Calculations on a Sb-for-Se substitution in pyrite-type Se₂Zn (on 1 of 16 sublattice sites) with DFT-PBE yield a calculated max. energy gap near EF of 0.411 eV and a calculated energy gap between occupied and unoccupied states of 0.000 eV.
With DFT (LDA), we obtain for a Pb-for-La substitution in CuLaOSe (space group P4/nmm, tetragonal) (on 1 of 8 sublattice sites) a calculated max. energy gap near EF of 1.683 eV and a calculated energy gap between occupied and unoccupied states of 0.000 eV. Experimentally, undoped CuLaOSe (ZrCuSiAs type, P4/nmm) has a band gap of 2.8 eV.
With HSE06@PBE, we obtain for Zn2SnGeO6 (space group R3) a calculated max. energy gap near EF of 3.245 eV and a calculated energy gap between occupied and unoccupied states of 3.245 eV.
Calculations on a neutral Mo monovacancy (next to 6 Se) in a sheet of Mo₄SSe₇ (simulation box of 36 atoms) with DFT-PBE yield a calculated max. energy gap near EF of 0.752 eV and a calculated energy gap between occupied and unoccupied states of 0.000 eV.
Calculations on CdZnO2 (space group Pmn21) with DFT-r2SCAN yield a calculated max. energy gap near EF of 0.525 eV and a calculated energy gap between occupied and unoccupied states of 0.525 eV.
Calculations on an Ag-for-Zn substitution (site 4 of 6) in MgO₄Zn₃ (space group P3m1, trigonal) (16.7% Ag doping) with HSEsol yield a calculated max. energy gap near EF of 0.610 eV, a calculated energy gap between occupied and unoccupied states of 0.000 eV, a total spin moment per cell of 1 Bohr magnetons and a max. atomic spin moment ms of 0.575 Bohr magnetons. In the lab, Mg0.25Zn0.75O (alloy, wurtzite, P63mc) shows a band gap of 3.8 eV (film, 300 K, optical absorption).
With HSE06@PBE, we obtain for GeHfO₄ (space group Cmmm, orthorhombic) a calculated max. energy gap near EF of 3.260 eV and a calculated energy gap between occupied and unoccupied states of 3.260 eV.
Calculations on Ge₂Si₃ (space group Imm2, orthorhombic) with DFT-PBEsol yield a calculated max. energy gap near EF of 0.296 eV and a calculated energy gap between occupied and unoccupied states of 0.296 eV.
With PBE+D3, we obtain for a neutral Al vacancy (next to 1 As and 3 P) in Al2PAs (space group R3m) (28-atom cell) (remark: doubtful: the moment doesn't fit the electron count, so bands are partly filled on this k-mesh) a calculated max. energy gap near EF of 1.315 eV and a calculated energy gap between occupied and unoccupied states of 0.000 eV.
Calculations on clinopyroxene CaCoO₆Si₂ with PBEsol+U (remark: doubtful) yield a calculated max. energy gap near EF of 2.644 eV.
Calculations on a neutral Li interstitial defect in AlSb (simulation box of 32 atoms) with PBE+D3(BJ) yield a calculated max. energy gap near EF of 1.234 eV and a calculated energy gap between occupied and unoccupied states of 0.000 eV. Experiment gives undoped AlSb (zincblende, F-43m) a band gap of 1.6 eV (0 K).
Calculations on a neutral Si monovacancy (site 1 of 2) in GeO₈Si₂Sn (space group Cmm2, orthorhombic) (simulation box of 24 atoms) with DFT-PBEsol (remark: doubtful: the moment doesn't fit the electron count, so bands are partly filled on this k-mesh) yield a calculated max. energy gap near EF of 2.786 eV and a calculated energy gap between occupied and unoccupied states of 0.000 eV.
Calculations on GePtTi (space group R3m, rhombohedral) (-0.5% biaxial strain in the (111) plane) with DFT-HSE06 yield a calculated max. energy gap near EF of 1.652 eV and a calculated energy gap between occupied and unoccupied states of 1.652 eV.
With HSE06@PBE, we obtain for a Sb-for-Zn substitution (site 2 of 2) in CdTe₂Zn (space group P1, triclinic) (on 1 of 8 sublattice sites) a calculated max. energy gap near EF of 0.734 eV, a calculated energy gap between occupied and unoccupied states of 0.734 eV, a total spin moment per cell of 1 Bohr magnetons and a max. atomic spin moment ms of 0.241 Bohr magnetons.
Calculations on a Cl-for-S substitution (site 1 of 2) in rhombohedral S₂W (on 1 of 32 sublattice sites) with r²SCAN+rVV10 yield a calculated max. energy gap near EF of 1.080 eV and a calculated energy gap between occupied and unoccupied states of 0.000 eV. When undoped S2W (3R, R3m) is measured, the optical gap is 2.07 eV.
Calculations on a neutral Cd vacancy in MgCdSSe (space group P3m1) (36-atom cell) with r²SCAN+D3(BJ) yield a calculated max. energy gap near EF of 2.280 eV and a calculated energy gap between occupied and unoccupied states of 0.000 eV.
Calculations on a neutral P-on-As antisite defect (next to 2 Al and 2 Ga) in Al₃As₂GaP₂ (space group P1, triclinic) (simulation box of 32 atoms) with HSE06@PBE yield a calculated max. energy gap near EF of 2.149 eV and a calculated energy gap between occupied and unoccupied states of 2.149 eV.
With PBEsol0, we obtain for In substituting for Zn (site 2 of 2) in MgCd3Zn2S6 (space group P3m1) (1 in 6) a calculated max. energy gap near EF of 1.583 eV and a calculated energy gap between occupied and unoccupied states of 0.000 eV.
Calculations on a Pb-for-Al substitution in rhombohedral AlBiO₃ (on 1 of 8 sublattice sites) with DFT-r2SCAN yield a calculated max. energy gap near EF of 1.412 eV and a calculated energy gap between occupied and unoccupied states of 0.559 eV.
Calculations on a Ta-for-Nb substitution in a sheet of NbReS₄ (25% Ta doping) with HSE06@PBE yield a calculated max. energy gap near EF of 1.899 eV and a calculated energy gap between occupied and unoccupied states of 1.899 eV.
With DFT-PBE, we obtain for Li substituting for Mg in MgCdZnO3 (space group P3m1) (1 in 4) a calculated max. energy gap near EF of 0.833 eV and a calculated energy gap between occupied and unoccupied states of 0.000 eV.
With vdW-DF-C09, we obtain for a Ga-for-Sn substitution in Br₂GeI₂Sn (space group P2/m, monoclinic) (on 1 of 4 sublattice sites) a calculated max. energy gap near EF of 1.277 eV and a calculated energy gap between occupied and unoccupied states of 0.000 eV.
Calculations on GeO₄Si (space group P-42₁m, tetragonal) with mBJ yield a calculated max. energy gap near EF of 4.566 eV and a calculated energy gap between occupied and unoccupied states of 4.566 eV.
With DFT (LDA), we obtain for Ga₄SSe₃ (space group P3m1, trigonal) a calculated max. energy gap near EF of 0.613 eV and a calculated energy gap between occupied and unoccupied states of 0.613 eV.